Computed values

According to HSE06, argyrodite Cu7PS6 (No. 198) has a calculated VBM–CBM gap of 2.08 eV.
According to HSE06, TlNO3-III (Pnma) has a calculated VBM–CBM gap of 4.55 eV.
At the HSE06 level, Na8Si7O18 (R-3m) shows a calculated VBM–CBM gap of 6.54 eV.
According to r2SCAN, orthorhombic LaMgB3O7 (No. 67) has a calculated VBM–CBM gap of 4.92 eV.
According to DD-r2SCANH with spin-orbit coupling, monoclinic Ba2Hf3O8 (No. 12) has a calculated VBM–CBM gap of 6.99 eV.
According to r2SCAN, triclinic RuSi4P4 (No. 1) has a calculated VBM–CBM gap of 1.66 eV. Experimentally, it has an optical gap of 1.9 eV (at an unstated temperature, by diffuse reflectance).
According to r2SCANh, cubic Mg32Si15P (No. 229) (non-spin-polarized) has a calculated VBM–CBM gap of 0.00 eV.
At the an optimally tuned hybrid with spin-orbit coupling level, orthorhombic KCu2NbS4 (No. 40) shows a calculated VBM–CBM gap of 3.28 eV.
At the HSE06 level, rhombohedral BiGeTe3 (No. 148) shows a calculated VBM–CBM gap of 1.01 eV.
According to r2SCAN+rVV10, orthorhombic La2SnS5 (No. 55) has a calculated VBM–CBM gap of 0.18 eV.
At the r2SCAN+rVV10 level, CuC6N5H4 (P-1) shows a calculated VBM–CBM gap of 1.90 eV.
According to r2SCAN+rVV10, monoclinic Na3WN3 (No. 9) has a calculated VBM–CBM gap of 2.17 eV.
At the r2SCAN+rVV10 level, NiIr3 (I4/mmm) shows a calculated VBM–CBM gap of 0.00 eV.
According to HSE06, cubic CsPaO3 (No. 221) has a calculated VBM–CBM gap of 4.78 eV.
At the HSE06 level, CdSc2S4 thiospinel shows a calculated VBM–CBM gap of 1.96 eV. Experimentally, it has an optical gap of 2.3 eV (spinel, optical absorption).
At the HSE06 level, K2NiF4-type K2ZnF4 shows a calculated VBM–CBM gap of 6.84 eV.
At the r2SCAN+rVV10 level, cubic ZrAs (No. 225) (non-spin-polarized) shows a calculated VBM–CBM gap of 0.00 eV. As measured, ZrAs (P63/mmc) has a band gap of 0 eV (metallic, no gap).
According to HSE06, hexagonal Sc2(SeO3)3 (No. 176) has a calculated VBM–CBM gap of 5.71 eV.
At the PBEsol level, tetragonal TiV2 (No. 139) shows a calculated VBM–CBM gap of 0.00 eV.
According to r2SCAN, α-Zr2N2S has a calculated VBM–CBM gap of 0.89 eV. In the lab, Zr2N2S (P63/mmc) shows an optical gap of 2.9 eV (film, nanostructure, 99 nm, ellipsometry).
At the G0W0 with spin-orbit coupling level, cubic CdS (No. 216) shows a calculated VBM–CBM gap of 2.34 eV. In the lab, it shows a band gap of 2.42 eV (sphalerite, 298 K).
According to HSE06, monoclinic Na2SnO3 (No. 12) has a calculated VBM–CBM gap of 4.40 eV. Experimentally, Na2SnO3 (C2/c) has a band gap of 4.2 eV (powder, diffuse reflectance at room temperature).
According to DD-r2SCANH with spin-orbit coupling, monoclinic ZnBeSi2N4 (No. 7) has a calculated VBM–CBM gap of 6.88 eV.
According to HSEsol, CoTe7Se8O32 (P1) has a calculated VBM–CBM gap of 1.14 eV.